DFT results

We ran r2SCAN on copper(II) selenide (CuSe) (space group F-43m) and found that its volume per atom is 20.2 Å^3/atom. In the lab, CuSe (P63/mmc) shows a volume of 19.31 Å³/atom (diffraction). When AsIn2P (space group P-4m2) is calculated with CHGNet 0.3.0 (machine-learned potential), the volume per atom is 28.0 Å^3/atom. When barium tantalum oxide (BaTaO3) (space group Pm-3m) (+2% biaxial strain in the (111) plane) is calculated with PBEsol, the volume per atom is 13.8 Å^3/atom. When SSe7W4 (space group Pm) (+0.5% biaxial strain in the (001) plane) is calculated with PET-OMAD-S+D3(BJ) (machine-learned potential), the volume per atom is 18.7 Å^3/atom. We ran SevenNet-0 (machine-learned potential) on ScInSiGeO7 (space group P1) (+2.4% biaxial strain in the (001) plane) and found that its volume per atom is 13.0 Å^3/atom. We ran r2SCAN on zirconium tungsten molybdenum nitride (Zr2WMoN4) (space group Cm) (+0.5% biaxial strain in the (001) plane) and found that its volume per atom is 11.2 Å^3/atom. When aluminum antimonide (AlSb) (space group Cmcm) (-1.5% uniaxial strain along [010]) is calculated with r2SCAN+D3(BJ)+SOC, the volume per atom is 23.7 Å^3/atom. In the lab, unstrained AlSb (F-43m) shows a volume of 28.86 Å³/atom (diffraction). When Ge6O (space group P-31m) (at 5 GPa) is calculated with GFN1-xTB (tight binding) (remark: doubtful: this method may have relaxed the cell to another structure than the given one), the volume per atom is 17.5 Å^3/atom. When fcc iridium (space group Fm-3m) is calculated with LDA, the volume per atom is 13.8 Å^3/atom. Experiment gives it a volume of 14.15 Å³/atom (diffraction). When Ruddlesden–Popper O7Sr3Ti2 (-2.4% uniaxial strain along [110]) is calculated with rigid-ion Morse (force field), the volume per atom is 13.0 Å^3/atom. In the lab, unstrained O7Sr3Ti2 (I4/mmm) shows a volume of 12.92 Å³/atom (diffraction). When NaGaTe2 (space group I4/mcm) (at 1 GPa) is calculated with PBE+D3(BJ), the volume per atom is 26.4 Å^3/atom. When cubic perovskite NbO3Sr (+0.5% biaxial strain in the (001) plane) is calculated with PET-MAD-S 1.6 (machine-learned potential), the volume per atom is 13.3 Å^3/atom. As measured, unstrained NbO3Sr (Pnma) has a volume of 13.07 Å³/atom (diffraction). When Al2As3Ga2P (space group R3m) is calculated with GFN1-xTB (tight binding), the volume per atom is 22.4 Å^3/atom. When S3SeW2 (space group P2/m) is calculated with PBE+D3(BJ), the volume per atom is 18.0 Å^3/atom. When Mg2S3SeZn2 (space group P3m1) (+1.6% biaxial strain in the (10-10) plane) is calculated with BLYP+D3, the volume per atom is 22.7 Å^3/atom. When manganese(II) bromide (MnBr2) (space group C2/m) is calculated with LDA, the volume per atom is 24.4 Å^3/atom. When YAl3N4 (space group Pm-3m) is calculated with r2SCAN, the volume per atom is 10.4 Å^3/atom. When lanthanum gallium aluminum chloride (La3Ga2Al2Cl) (space group Cm) is calculated with PBEsol, the volume per atom is 23.6 Å^3/atom. When tantalum phosphide (TaP4) (space group P4/mmm) is calculated with PBEsol, the volume per atom is 16.3 Å^3/atom. When KLaZr2O6 (space group P4/mmm) is calculated with r2SCAN, the volume per atom is 14.1 Å^3/atom. When barium bismuth tantalum oxide (Ba2BiTaO6) (space group R-3) is calculated with MACE-MPA-0 (machine-learned potential), the volume per atom is 16.3 Å^3/atom. When CrMnP2S6 (space group C2) (+1% biaxial strain in the (001) plane) is calculated with vdW-DF, the volume per atom is 21.8 Å^3/atom. When Fe4Se3F5 (space group Cmcm) is calculated with PBEsol (remark: not the ground state), the volume per atom is 15.7 Å^3/atom. When lithium nickel palladium arsenide (Li4NiPdAs4) (space group C2/m) is calculated with PET-OMAD-S (machine-learned potential), the volume per atom is 17.1 Å^3/atom.